- orthorhombic ordered EuMg0.5Zn0.5Al3 [C222], +3% biaxial strain in the (100) plane: r²SCAN net moment 1.42 μB/atom
- monoclinic C22H18N2O2S4 [P21/c]: HSE06+D3(BJ) calculated band gap 2.11 eV
- C6H16CoN10O8 [P-1], +3.6% biaxial strain in the (001) plane, other dimensions held: HSE06+D3 mean distance to the nearest neighbour 1.149 Å, shortest distance from O to its first shell of neighbours 0.973 Å, longest distance from O to its first shell of neighbours 1.264 Å
- triclinic C20H14N2 [P-1], at 2 GPa: r2SCAN+D3(BJ) hole mass (harmonic mean over directions) 2.544 m_e
- orthorhombic lithium gallium disulfide [Amm2]: PET-OMat-S (machine-learned potential) volume 20.5 Å³/atom; vs observed: LiGaS2 (Pna21): volume 20.01 Å³/atom (diffraction)
- Si2C3 [C2/m], +2% uniaxial strain along [100]: TASK calculated smallest direct gap 1.966 eV
- monoclinic Ag3P11 [Cm], +2% biaxial strain in the (100) plane, other dimensions held: r²SCAN onset of strong absorption (10 per μm) 2.000 eV, reflectance at 589 nm 37.29 %, refractive index at 589 nm 4.040, extinction coefficient at 589 nm 0.608, refractive index at 193 nm 1.871, extinction coefficient at 193 nm 2.059
- rhombohedral TlUF6 [R-3]: PBEsol+SOC largest spin moment on one atom 0.835 μB, largest orbital moment on one atom, in size 0.949 μB
- tetragonal tellurium [P41]: HSE06+D3(BJ) calculated band gap 0.40 eV; vs observed: Te (trigonal): band gap 0.33 eV (thermal gap)
- orthorhombic B2NP [Pmn21]: WC (remark: doubtful: the gap is so narrow that the bands may be inverted) hole mass (harmonic mean over directions) 0.372 m_e
- monoclinic MgHg2S3 [Cm], Imm2 order: r²SCAN median energy of the optical transitions 4.997 eV, energy relative to the Cc order -0.035 meV/atom
- monoclinic Co2Ir3NiAl6 [Pm]: r²SCAN energy of formation -0.84 eV/atom
- monoclinic AlSbSe4 [P2/m]: HSE06+D3(BJ) density of states within about 0.2 eV of the Fermi level 0.256 states/eV per atom
- rhombohedral K3TeO3F3 [R3], +3% biaxial strain in the (0001) plane, other dimensions held: HSE06 mean electron mass 0.67 m_e
- L10 MnGa [P4/mmm], +3% uniaxial strain along [110]: r²SCAN (remark: not the ground state) net moment 0.00 μB/atom
- orthorhombic LaSc3As4 [Cmmm], on the lattice of LaY3As4: TM calculated band gap 0.00 eV
- Pt6InAl [P4/mmm]: GGA-PBEsol lowest optical phonon at the zone centre (negative if imaginary) 73.51 cm⁻¹
- trigonal Rh4NiCu5 [P3m1], +0.5% biaxial strain in the (0001) plane: r²SCAN volume 12.6 Å³/atom
- C4H5N3O5 [P-1], +0.75% biaxial strain in the (001) plane: rVV10 energy relative to the unstrained cell 0.121 meV/atom, mean in-plane stress, positive in tension 0.277 GPa
- C4H12F2CuN20 [P4nc]: r2SCAN-L net moment 0.03 μB/atom
- cubic MnIrCoPb [F-43m], on the lattice of MnIrCoGe: HSE06 net moment 1.33 μB/atom
- tetragonal CoCuIn [I4mm]: WC bulk modulus 155 GPa
- cubic TaRuFeIn [F-43m]: AM05 density of states within about 0.2 eV of the Fermi level 0.227 states/eV per atom, mean Fermi velocity 2.284 10⁵ m/s, shear modulus (Hill average) 111.0 GPa, Young's modulus (Hill average) 287.3 GPa, elastic constant C11 366.0 GPa, elastic constant C12 166.4 GPa
- rhombohedral Hf4Nb3C6 [R-3m]: PET-OMAD-S (machine-learned potential) (remark: without LO-TO splitting) top optical phonon 701 cm-1